Calculated properties

Compound & Symmetry & Case & Method & Remark & Result & expt. \\
\hline
C10H12N2 & Cc & at 0.5 GPa & r²SCAN+D3(BJ) & - & softest optical mode frequency at q = 0 (negative if unstable) 41.68 cm^-1 & - \\
Sr₃Ge₂O₇ & I4/mmm, tetragonal & -3% strain applied along the [110] axis & PBEsol & - & computed band gap E_g 1.72 eV & - \\
Zr3IrCoNiAl3 & P-6 & +2.4% biaxial strain in the (0001) plane & BLYP & - & DOS within ~0.2 eV of E_F 0.510 states/eV per atom & - \\
TaCoCu₄ & F4̄3m, cubic & - & optB86b-vdW & - & atomic volume 12.3 Å³ per atom & - \\
ZrTiFe₂Ir₂In₂ & P4̄m2, tetragonal & keeping the ZrTiFe₂Ir₂Al₂ lattice & LDA & - & computed band gap E_g 0.00 eV & - \\
Na₂AgCl & Cmcm, orthorhombic & - & r2SCAN & - & atomic volume 24.1 Å³ per atom & - \\
HfMoTa2Si4 & Pmmm & - & HSE06 & - & DOS within ~0.2 eV of E_F 0.385 states/eV per atom & - \\
cubic BaFeO₃ & - & -1.2% strain applied along the [111] axis & r2SCAN & - & lattice parameter along the a axis 3.932 Å; mass density 6.589 g cm⁻³; mean nearest-neighbour distance 2.126 Å; minimum first-shell coordination distance d_min of Fe 1.966 Å; longest Fe–X distance (X = first-shell neighbor) 1.966 Å; mean transverse strain ε_trans 0.247 % & unstrained BaFeO3 (cubic perovskite, Pm-3m): a = 3.97 Å (powder); unstrained BaFeO3 (perovskite type): density = 6.303 g/cm³ (X-ray cell volume) \\
Sr₃Lu₂O₅Te & P4/mmm, tetragonal & - & SevenNet-l3i5 (machine-learned potential) & - & atomic volume 19.1 Å³ per atom & - \\
HfCoIn5 & P4/mmm & - & r2SCAN & - & computed band gap E_g 0.00 eV & - \\
HfIrFeB₂ & I4̄m2, tetragonal & - & MACE-MPA-0 (machine-learned potential) & - & atomic volume 11.3 Å³ per atom & - \\
MoCu & Pm3̄m, cubic & - & r2SCAN & - & formation energy 0.53 eV/atom & - \\
TiRh & P4/mmm, tetragonal & -1.5% strain applied along the [001] axis & HSE06 & - & average Fermi velocity 5.523 10⁵ m/s & - \\
Sr₂NiO₃F & P4/nmm, tetragonal & - & PBEsol+DMFT & - & largest long-lived d-shell local moment in the paramagnetic state 0.939 μ_B; max. instantaneous d moment 1.428 μ_B; quasi-particle mass in units of the bare band mass 3.146 & - \\
PtSeS & Pm & Pm order with 46% unlike pairs & HSE06+D3 & - & atomic volume 20.5 Å³ per atom & - \\
Ti₂InN MAX phase & - & - & r2SCAN & - & lattice parameter along the a axis 3.073 Å; cell length c 14.04 Å; mass density 6.496 g cm⁻³; mean nearest-neighbour distance 2.318 Å; minimum first-shell coordination distance d_min of Ti 2.099 Å; longest Ti–X distance (X = first-shell neighbor) 2.099 Å & a = 3.07, c = 13.97 Å (hexagonal), density = 6.54 g/cm³ (hexagonal, X-ray density) \\
ThBi & Pm-3m & - & r²SCAN+SOC & - & C44 30.25 GPa; isotropic Poisson ratio (VRH) 0.339; longitudinal sound velocity v_l (polycrystalline) 3.086 km s⁻¹; aggregate shear-wave velocity V_S 1.523 km s⁻¹; Debye temperature from elastic constants 163.0 K & - \\
TaNbN & P4/nmm & - & BEEF-vdW & - & atomic volume 13.3 Å³ per atom & - \\
cubic perovskite RbTaO₃ & - & - & HSE06 & - & mass density 8.001 g cm⁻³; mean nearest-neighbour distance 2.180 Å; lattice parameter along the a axis 4.026 Å; mean bond length between the Rb site and its 12 nearest neighbours 2.847 Å & a = 4.041 Å (300 K, synchrotron powder XRD) \\
W2AlInS8 & Cm & - & r2SCAN & - & atomic volume 20.1 Å³ per atom & - \\
Fe₂PtCu₈ & C2/m, monoclinic & - & TM & doubtful: it includes the strain energy of another functional's geometry & formation energy 0.04 eV/atom & - \\
Ba₂WAuO₆ & C2/m, monoclinic & - & PET-OMat-S (machine-learned potential) & - & atomic volume 16.1 Å³ per atom & - \\
MoMn₂Al₅ & I4/mmm, tetragonal & - & HSEsol & - & computed band gap E_g 0.00 eV & - \\
Mn₂FePtNi₈ & Cm, monoclinic & biaxial ε_∥ = +1.6%, (100) plane & HISS & - & computed band gap E_g 0.00 eV & - \\
TaPt₃ & Pm3̄m, cubic & - & LDA & - & formation energy -0.57 eV/atom & - \\
MnCuNi₂Al₄ & P4/mmm, tetragonal & - & HSE06 & - & computed band gap E_g 0.00 eV & - \\
TiSe2 & R3m & - & r2SCAN & - & DOS within ~0.2 eV of E_F 0.497 states/eV per atom; average Fermi velocity 1.377 10⁵ m/s & - \\
Nb₁₇O₄₇ & P2/m, monoclinic & - & PBEsol & - & mass density 4.201 g cm⁻³; mean nearest-neighbour distance 1.931 Å; lattice parameter along the a axis 12.57 Å; lattice constant b 3.894 Å; cell length c 19.28 Å; conventional unit cell angle β 102.5 ° & - \\
Sn₃SbO₄F₃ & R3, rhombohedral & keeping the Sn₃AsO₄F₃ lattice & DSH & - & computed band gap E_g 4.63 eV & - \\
W₂AuAl & I4/mmm, tetragonal & - & LAK & - & atomic volume 16.2 Å³ per atom & - \\
Y2NiGe3 & P6/mmm & +1.5% biaxial strain in the (11-20) plane & r2SCAN & - & strain perpendicular to the (112̄0) plane -0.767 % & - \\
Cu2NbVO6 & R3 & -4.5% uniaxial strain along [0001] & EV93 & - & electron band mass 2.51 m_e & - \\